1. Ce6Si4S17 (P-1, No. 2): BLYP theoretical Eg 0.13 eV; vs measured: band gap 2.56 eV (triclinic)
2. hcp Re (P63/mmc): r²SCAN+rVV10 atomization energy per atom 8.00 eV atom⁻¹; vs measured: cohesive energy 186.1 kcal/mol (heat of atomization)
3. double perovskite Ba2CoWO6: PBE0 lattice parameter a 8.106 Å; vs measured: a = 8.106 Å (cubic double perovskite, rock-salt ordered, 300 K, neutron powder diffraction)
4. Cs2Sb (cesium antimonide) (Pnma, No. 62), geometry optimized at the r²SCAN+rVV10 level: B3LYP theoretical Eg (direct) 1.39 eV
5. B2 RuGa (Pm-3m, No. 221): r²SCAN+D3 average volume per atom 13.3 A^3/atom; vs measured: volume 13.64 Å³/atom (diffraction)
6. rhombohedral SbI3 (R-3): r²SCAN, corrected for spin-orbit coupling E_form -0.37 eV atom⁻¹; vs measured: formation enthalpy -23 kcal/mol (BiI3 type, 298 K)
7. HoPO4 (I41/amd): r2SCAN lattice parameter a 6.862 Å, c 5.993 Å; vs measured: a = 6.892, c = 6.034 Å (powder X-ray diffraction)
8. Mn3Al2Si3O12 garnet: SCAN lattice parameter a 11.587 Å; vs measured: a = 11.57 Å (cubic)